Crystal  Space group  Case  Theory  Remark  Result  experiment
cubic Pd₂Sc₂O₇  Fd3̄m, #227  -  r2SCAN  -  formation energy relative to the convex hull 0.0 meV atom⁻¹; E_coh 5.34 eV/atom; theoretical density 5.84 g/cm3  -
TiGeO3  I4/m  electrons  r2SCAN+U + spin-orbit coupling  -  Seebeck coefficient α for a doping density of 1e+18/cm³ at room temperature -521 μV/K; Seebeck coefficient α for a doping density of 1e+19/cm³ at room temperature -325 μV/K; Seebeck coefficient α for a doping density of 1e+20/cm³ at room temperature -148 μV/K; Seebeck coefficient α for a doping density of 1e+21/cm³ at room temperature -29 μV/K  -
monoclinic Y₂CoPdO₆  P2₁/c, #14  -  r2SCAN+U  -  closest Pd–O contact distance 2.01 Å; closest Co–O contact distance 2.03 Å; closest Y–O contact distance 2.24 Å  -
InS  R3m  at 600 K  r2SCAN+rVV10  -  a-axis phonon thermal conductivity κph 6.7 W/m·K; b-direction phonon thermal conductivity kph 6.7 W/m·K; phonon thermal conductivity parallel to c 1.0 W/m·K  -
cubic barium aluminum niobate (Ba₂AlNbO₆)  Fm3̄m, #225  at a temperature of 300 K  r2SCAN  -  Λ_median of heat-carrying phonons 43 nm; median speed of heat-carrying phonons 3.6 km s⁻¹; τ_median of heat-conducting phonons 10 ps  -
ZnGa2O4  Imma  at 300 K  r2SCAN  -  lattice contribution to the thermal conductivity 20 W/m·K; lattice thermal conductivity κ_pure of isotopically pure material 20 W/m·K; phonon thermal conductivity κph in grains of size 100 nm 8.4 W/m·K; phonon thermal diffusivity 6.5 mm²/s; heat capacity at constant volume (Cv) 3.08 MJ/(m³ K); heat-capacity-weighted mean anharmonic linewidth relative to frequency (%) 1.7  ZnGa2O4 (spinel, Fd-3m): thermal conductivity = 22.1 W/(m K) (single crystal, 298 K)
MgCdTe2  Pm  -  r2SCAN+rVV10  without LO-TO splitting  ω_max(Γ) 273 cm^-1  -
trigonal Mn₄Nb₂O₉  P3̄c1, #165  -  r2SCAN+U and HSE06  -  position of the strongest infrared absorption band 573 cm^-1; intensity of the strongest IR band 4411 km/mol; total integrated IR intensity 14806 km/mol; highest longitudinal-optic (LO) polar mode frequency 752 cm^-1  -
monoclinic zinc tungstate (ZnWO₄)  P2/c, #13  -  r2SCAN  -  average linear TEC at T = 100 K 5.0 ppm/°C; average linear TEC at T = 200 K 7.5 ppm/°C; average linear TEC at room temperature 8.7 ppm/°C; average linear TEC at T = 400 K 9.4 ppm/°C; average linear TEC at T = 500 K 9.7 ppm/°C; average linear TEC at T = 700 K 10.1 ppm/°C  linear thermal expansion coefficient = 8 10⁻⁶/K (powder, along a, 300 K, synchrotron and neutron diffraction)
tetragonal Cd₂SnSiP₄  I4̄, #82  -  r2SCAN  -  static relative permittivity 12.9  -
orthorhombic SrPd₃O₆  Cmmm, #65  at a temperature of 600 K  r2SCAN  -  wavenumber below which vibrational modes carry 50% of the heat current 72 cm^-1; wavenumber below which vibrational modes carry 90% of the heat current 241 cm^-1  -
rhombohedral CaNiPt₃O₈  R3̄m, #166  -  r2SCAN+U  -  E_form -1.25 eV/atom  -
monoclinic BaBiO₂F  P2₁/m, #11  -  r2SCAN  -  position of the strongest infrared absorption band 222 cm^-1; intensity of the strongest IR band 1242 km/mol; total integrated IR intensity 2816 km/mol; highest longitudinal-optic (LO) polar mode frequency 635 cm^-1  -
orthorhombic CaV₂O(PO₄)₂  Pnma, #62  at a temperature of 300 K  r2SCAN+U  -  100 × F_cubic/F_harmonic at classical thermal displacements 13; percent 4-phonon contribution to τ⁻¹ of heat-carrying phonons 23; coherence contribution to lattice thermal conductivity in percent 34  -
Dy3GaO6  Cmc21  -  r2SCAN  -  highest lattice vibrational frequency 687 cm^-1; maximum longitudinal phonon frequency at the Gamma point 687 cm^-1; average phonon wavenumber 328 cm^-1; Debye characteristic temperature from the first moment of the phonon spectrum 628 K; largest frequency gap in the phonon band structure 25 cm^-1; ZPE 60.9 meV atom⁻¹  -
tetragonal Sr₂CuGaO₃S  P4/nmm, #129  holes  r2SCAN + spin-orbit coupling  The undoped crystal's own electrons and holes change the coefficient by 10 μV/K or more up to 10¹⁸ per cm³ at 900 K, and the second set's often at heavier doping and lower temperature too. Those values hang on the gap, and on giving electrons and holes the same relaxation time. r2SCAN usually makes a gap too narrow. HSE06 gives these bands a gap of 2.05 eV  Seebeck coefficient α for a doping density of 1e+18/cm³ at room temperature 606 μV/K; Seebeck coefficient α for a doping density of 1e+19/cm³ at room temperature 408 μV/K; Seebeck coefficient α for a doping density of 1e+20/cm³ at room temperature 212 μV/K; Seebeck coefficient α for a doping density of 1e+21/cm³ at room temperature 42 μV/K  -